DFT results

Formula & Symmetry & Method & V/N [A^3/atom] & experiment \\
\hline
CuI & Cmcm & HSE06+D3 & 27.3 & CuI (F-43m): volume 27.74 Å³/atom (diffraction) \\
BiMgSbO$_{6}$ & P4$_{2}$nm, no. 102 & DFT (r2SCAN) & 12.0 & - \\
RePt$_{7}$ & Fm$\bar{3}$m, no. 225 & DFT (r2SCAN) & 15.2 & - \\
Lu$_{4}$BiSb$_{3}$ & Pm$\bar{3}$m, no. 221 & r²SCAN+rVV10 & 28.1 & - \\
Ir$_{2}$Ga$_{2}$Ge & P$\bar{3}$m1, no. 164 & DFT (r2SCAN) & 15.8 & - \\
Be$_{6}$Al$_{2}$O$_{9}$ & P$\bar{3}$1m, no. 162 & DFT (r2SCAN) & 7.5 & - \\
LaTaON$_{2}$ (lanthanum tantalum oxynitride) & Pna2$_{1}$, no. 33 & DFT (r2SCAN) & 13.3 & - \\
AgBi$_{2}$O$_{4}$ & P4/ncc, no. 130 & DFT (r2SCAN) & 16.9 & - \\
La$_{3}$GdW$_{6}$O$_{24}$ & P1, no. 1 & DFT (r2SCAN) & 14.8 & - \\
K2InCr2HfSe8 & C2/m & DFT (r2SCAN) & 28.0 & - \\
Nb$_{11}$Mo$_{6}$ReO$_{48}$ & P1, no. 1 & hybrid DFT (HSE06) & 13.9 & - \\
AgZn$_{3}$ScO$_{5}$ & R3m, no. 160 & DFT (r2SCAN) & 12.6 & - \\
Y$_{3}$SiN$_{4}$F & I4/mcm, no. 140 & DFT (r2SCAN) & 12.1 & - \\
LiCd$_{2}$AlTe$_{4}$ & I$\bar{4}$2m, no. 121 & r²SCAN+rVV10 & 32.0 & - \\
RbSnCl$_{3}$ (rubidium trichlorostannate) & P2$_{1}$, no. 4 & r²SCAN+rVV10 & 29.8 & - \\
Ta$_{8}$SeS & C2/m, no. 12 & DFT (r2SCAN) & 18.1 & - \\
Ta$_{3}$GaC$_{2}$ & P6$_{3}$/mmc, no. 194 & DFT (r2SCAN) & 13.1 & - \\
Y$_{2}$SeS$_{2}$ & C2/c, no. 15 & r²SCAN+rVV10 & 26.2 & - \\
AgBeGaTe$_{3}$ & Cm, no. 8 & r²SCAN+rVV10 & 27.3 & - \\
Nd$_{3}$Ac$_{5}$O$_{12}$ & P3m1, no. 156 & DFT (r2SCAN) & 17.3 & - \\
CdP$_{2}$H & P2/c, no. 13 & DFT (r2SCAN) & 20.6 & - \\
Ni$_{3}$In$_{2}$Sb & P6/mmm, no. 191 & DFT (r2SCAN) & 17.0 & - \\
ZnInAlSnN$_{4}$ & P2$_{1}$, no. 4 & r²SCAN+rVV10 & 13.0 & - \\
Pd8H7 & Fm-3m & DFT (r2SCAN) & 9.1 & - \\